DFT results

formula & space group & case & functional & remark & result & measured \\
\hline
Cd5STe4 & Cm & neutral Cd vacancy (site 3 of 5), 30-atom cell, from the pure elements & DFT-LDA & doubtful: it includes the strain energy of another functional's geometry & formation enthalpy 2.80 eV & - \\
rhombohedral Zr$_{3}$N & R$\bar{3}$c, no. 167 & - & MACE-MPA-0 (machine-learned potential) & - & G$_{H}$ 55.64 GPa; VRH-averaged elastic modulus E 146.7 GPa; c$_{11}$ 205.0 GPa; c$_{12}$ 102.5 GPa; c$_{13}$ 91.72 GPa; c$_{33}$ 231.3 GPa & - \\
CsVS$_{3}$ & - & thin film exposing the (100) face, thickness: approx. 10 Å, indexing: ordered cell, substitution: Se for outermost S & GGA-PBEsol & - & calculated direct band gap 0.288 eV & - \\
trigonal Tl$_{2}$TaCl$_{6}$ & P$\bar{3}$m1, no. 164 & - & vdW-DF-C09 & - & volume 25.4 Å3/atom & - \\
Sc3In2Te6 & C2/m & (110) surface, 5.9 Å film & r²SCAN & - & DOS near E$_{F}$ (about ±0.2 eV) 0.431 states/eV per atom & - \\
BaCu2Se2 & Pnma & (010) surface, 8.3 Å film & HISS & - & calculated energy gap 2.17 eV & BaCu2Se2 (Pnma): optical gap 1.8 eV (roughly, at room temperature, by optical transmission and diffuse reflectance, on a polycrystal) \\
rhombohedral Sc$_{2}$In$_{2}$S & R$\bar{3}$m, no. 166 & (11$\bar{2}$0)-oriented surface, film 5.2 angstroms in thickness & r2SCAN+SOC & - & DOS near E$_{F}$ (about ±0.2 eV) 0.772 states/eV per atom & - \\
cubic Sc$_{4}$Ru$_{7}$Ge$_{6}$ & Im$\bar{3}$m, no. 229 & Bi$_\text{Ge}$ center, on 1 of 12 sublattice sites & r2SCAN+SOC & - & DOS near E$_{F}$ (about ±0.4 eV) 0.703 states/eV per atom & - \\
monoclinic K$_{2}$N$_{2}$Cl & C2/m, no. 12 & - & GGA-PBEsol & - & volume 23.0 Å3/atom & - \\
SnSiC4N8 & P-43m & - & GGA-PBEsol & - & calculated energy gap 3.88 eV & - \\
tetragonal V$_{3}$Mo$_{2}$Rh & P4/mmm, no. 123 & - & r2SCAN+D3(BJ) & - & DOS near E$_{F}$ (about ±0.4 eV) 0.829 states/eV per atom & - \\
tetragonal SnSi$_{2}$Ge$_{3}$ & P$\bar{4}$m2, no. 115 & neutral Vac$_\text{Si}$ center (site 2 of 2), 24-atom supercell, referenced to the pure elements & GGA-PBEsol & - & formation enthalpy 1.35 eV & - \\
rhombohedral Ga$_{6}$AlN$_{7}$ & R3m, no. 160 & - & MACE-MPA-0 (machine-learned potential) & - & compression modulus 156 GPa & - \\
monoclinic NbMoS$_{2}$Se$_{2}$ & C2/m, no. 12 & free-standing 2D crystal, layer count 2 & rVV10 & - & cleavage energy E$_{cl}$ 0.49 J/m^2 & - \\
SnPt$_{3}$S$_{8}$ & - & free-standing 2D crystal & GGA-PBEsol & - & electron affinity 4.71 eV & - \\
hexagonal AmCl$_{3}$ (americium trichloride) & P6$_{3}$/m, no. 176 & (0001)-oriented surface, film 6.2 angstroms in thickness & GGA-PBEsol & doubtful & DOS near E$_{F}$ (about ±0.2 eV) 2.167 states/eV per atom; degree of spin polarisation around E$_{F}$ 100 % & - \\
BaSr2Fe2O6 & I4/mmm & (101) surface, 7.6 Å film & HISS & not the ground state & calculated energy gap 2.75 eV & - \\
α-dimagnesium tricarbide & - & - & HISS & - & calculated energy gap 2.77 eV & - \\
tetragonal YVO$_{4}$ (yttrium vanadate) & I4$_{1}$/amd, no. 141 & Br$_\text{O}$ center, on 1 of 24 sublattice sites & HSE & - & calculated energy gap between occupied and unoccupied states 2.470 eV; total spin magnetic moment of the cell 1 Bohr magnetons; largest atomic spin magnetic moment 0.909 Bohr magnetons & - \\
Zr2PdH2 & I4/mmm & (100) surface, 6.3 Å film & r²SCAN & - & specific surface energy 1.78 J/m^2 & - \\
Hf$_{2}$In$_{5}$ & - & thin film exposing the (100) face, around 10 angstroms thick, outermost indium swapped out for zinc & HSE12 & - & calculated energy gap 0.00 eV & - \\
Ag2HfCl6 & P-31m & sheet, 3 layers & rVV10 & - & calculated direct band gap 2.531 eV & - \\
GdTaO4 & P2/c & Ir substituting for Ta, 1 in 4 & SevenNet-l3i5+D3(BJ) (machine-learned potential) & - & energy of substitution 9.06 eV & - \\
triclinic Mg$_{4}$ZnSTe$_{4}$ & P1, no. 1 & - & GGA-PBEsol & - & onset of the high-absorption region (α ≥ 10/μm) 3.093 eV; reflectivity at 589 nm 23.93 %; refractive index n (λ = 589 nm) 2.915; optical extinction coefficient at a wavelength of 589 nm 0.018; refractive index n (λ = 193 nm) 1.622; optical extinction coefficient at a wavelength of 193 nm 2.395 & - \\